We ran HSEsol on a two-dimensional crystal of Hf3SnS8 (on the lattice of SnPt3S8) and found that its VBM depth below vacuum is 6.9 eV. When Zn2CuGeO4 [#160] is calculated with SevenNet-0 (machine-learned potential), the bulk modulus K is 103 GPa. We ran PBEsol on bcc nickel and found that its electronic density of states near the Fermi level (within about 0.2 eV) is 1.685 states/eV per atom, its average Fermi velocity is 2.662 10⁵ m/s, its spin polarization P close to the Fermi level is -58.14 % and its maximum local spin moment is 0.522 μB. In experiments on Ni (Fm-3m), the ordered moment is 0.62 μB (for Ni, neutron scattering). We ran PET-OMat-S+D3(BJ) (machine-learned potential) on ordered GaSe0.25S0.75 [#187] and found that its ΔHf is -0.7 eV/atom. We ran PBEsol on SnSiO4 [I41md] and found that its electron band mass is 0.28 m_0. We ran PET-MAD-S 1.6 (machine-learned potential) on InGaO3 [#161] (+0.8% biaxial strain in the (0001) plane) and found that its ΔE vs. the undeformed cell is 1.813 meV/atom and its average of the two in-plane principal stresses (tension taken as positive) is 3.290 GPa. When W2TeO9 [#65] is calculated with r2SCAN, the calculated energy band gap is 1.0 eV. When a two-dimensional crystal of hafnium diselenide is calculated with HSE06, the VBM depth below vacuum is 6.0 eV. We ran PBE on Ta2CN [#47] (P4/mmm order) and found that its length of lattice vector a is 3.136 angstrom, its b-axis lattice constant is 6.301 angstrom, its c is 8.912 angstrom, its mass per unit volume is 14.63 g/cm³ and its avg. NN distance rNN is 2.223 angstrom. We ran r2SCAN+rVV10 on chromite (FeCr2O4) (-2% biaxial strain in the (001) plane) and found that its maximum local spin moment is 3.199 μB. When wurtzite magnesium telluride (-1.5% biaxial strain in the (0001) plane) is calculated with optB88-vdW, the directionally averaged hole effective mass (harmonic mean) is 0.487 m_0, the ΔE vs. the undeformed cell is 3.212 meV/atom and the average of the two in-plane principal stresses (tension taken as positive) is -1.007 GPa. When Ru3Ir [#25] (-1.5% biaxial strain in the (010) plane) is calculated with rev-vdW-DF2, the electronic density of states near the Fermi level (within about 0.2 eV) is 0.799 states/eV per atom and the average Fermi velocity is 5.959 10⁵ m/s.